First-principles data

Crystal; Space group; Case; Theory; Remark; Result; experimental value
NiTe2O6F2; P-3; on the lattice of PtTe2O6F2; r2SCAN+rVV10; -; computed VBM–CBM gap 1.01 eV; -
intermetallic Nb4Mo3Ir2; P-3m1, #164; -; HSE06 hybrid DFT; doubtful: it includes the strain energy of another functional's geometry; formation energy per atom -0.27 eV atom⁻¹; -
1T-PtS2; P-3m1; -; HSE06+D3; doubtful: two programs disagree under rVV10; c 5.121 Å; a = 3.54, c = 5.02 Å (CdI2 type (C6))
intermetallic Ru4NiAl5; C2/m, #12; under uniaxial strain of +3% in the [010] direction, other dimensions fixed; r2SCAN meta-GGA; -; "average distance from each atom to its closest neighbor 2.539 Å; minimum distance from Al to its nearest neighbors 2.527 Å; maximum distance from Al to its first-shell neighbors 3.061 Å"; -
AsSe; P21/c, #14; uniaxial [010] strain of -2%; r2SCAN+D3(BJ); -; "lattice constant a 6.771 Å; unit-cell parameter b 13.57 Å; c 10.09 Å; theoretical density 4.813 g/cm³; average distance from each atom to its closest neighbor 2.385 Å; minimum distance from As to its nearest neighbors 2.380 Å"; "AsSe (P21/c): a = 6.73 Å (single crystal, single-crystal X-ray diffraction, on the paper's own axes); unstrained AsSe (monoclinic, P21/c): density 4.811 g/cm³"
C26H18Se2; P-1, #2; pressurized to 0.5 GPa; r2SCAN+D3(BJ); without LO-TO splitting; highest optical phonon frequency at Γ 3217 1/cm; -
MgCd5S3Te3; P3m1; on the lattice of MgZn5S3Te3; TPSSh; -; computed lowest direct band-gap energy E_dir 0.912 eV; -
trirutile Ta2VO6; -; under biaxial strain of +2% in the (001) plane; DFT (PBEsol); not the ground state; "largest single-site spin moment (m_max) 2.146 μB; E(ε) − E(0) 9.653 meV atom⁻¹; average in-plane normal stress (+ tensile, − compressive) 7.031 GPa"; -
intermetallic RuIrAg3Al5; Cm, #8; -; r2SCAN meta-GGA; -; average volume per atom 16.7 Å3/atom; -
strontium tantalum oxide SrTa2O6; P4/mmm, #123; -; HSE06 hybrid DFT; -; computed VBM–CBM gap 3.56 eV; SrTa2O6 (Pnma): band gap 4.4 eV (powder, diffuse-reflection absorption spectroscopy)
lead magnesium zinc sulfide Pb2MgZn3S6; Pm, #6; -; DFT-LDA; doubtful: it includes the strain energy of another functional's geometry; formation energy per atom -0.81 eV atom⁻¹; -
magnesium cobalt copper nitride Mg2CoCuN2; Pmmm, #47; -; PET-OMat-S (machine-learned potential); -; "polycrystalline shear modulus in the Voigt-Reuss-Hill approximation 49.48 GPa; Young's modulus E in the Hill approximation 130.4 GPa; highest Γ-point phonon frequency of the simulation cell 1012 1/cm; Hill-averaged Poisson ratio 0.318; polycrystalline longitudinal elastic wave velocity vl 6.439 km/s; transverse wave speed cT in a polycrystalline solid 3.328 km/s"; -